Computed values

Within PET-OMAD-S (machine-learned potential), Mg₇Li in No. 187 is found to have a volume of 21.9 A^3/atom. alpha-Sn in Fd-3m (-0.5% biaxial strain in the (001) plane) was studied in PET-OMAD-S (machine-learned potential), where its volume equals 34.6 A^3/atom. In the lab, unstrained Sn (Fd-3m) shows a volume of 34.19 Å³/atom (diffraction). Within LDA+U, 1T-TiLiSe₂ is found to have a volume of 17.6 A^3/atom. GeSi₃ in No. 156 ((0001) in-plane biaxial strain of +1.6%) was studied in PET-OMat-S (machine-learned potential), where its volume equals 21.7 A^3/atom. B1 ZrN was studied in LDA, where its volume equals 11.7 A^3/atom. Experimentally, ZrN (Fm-3m) has a volume of 11.99 Å³/atom (diffraction). cubic SrF₂ was studied in r2SCAN, where its volume equals 16.1 A^3/atom. Measurements on SrF2 (Fm-3m) find a volume of 15.54 Å³/atom (diffraction). magnesite (MgCO₃) (at 6 gigapascals) was studied in PET-MAD-S 1.6 (machine-learned potential), where its volume equals 8.8 A^3/atom. In the lab, MgCO3 (R-3c) at ambient pressure shows a volume of 9.32 Å³/atom (diffraction). Within r²SCAN+D3(BJ), InN is found to have a volume of 15.4 A^3/atom. Measurements on it find a volume of 15.39 Å³/atom (diffraction). Within PBE, 3R-InAgO₂ ((0001) in-plane biaxial strain of +1%) is found to have a volume of 15.6 A^3/atom. As measured, unstrained InAgO2 (R-3m) has a volume of 14.63 Å³/atom (diffraction). Within LDA, In₃AlSb₄ in No. 215 is found to have a volume of 31.8 A^3/atom. GaIn₃N₄ in No. 115 was studied in PET-OMAD-S (machine-learned potential), where its volume equals 14.4 A^3/atom. half-Heusler MgLiN was studied in LDA, where its volume equals 9.9 A^3/atom.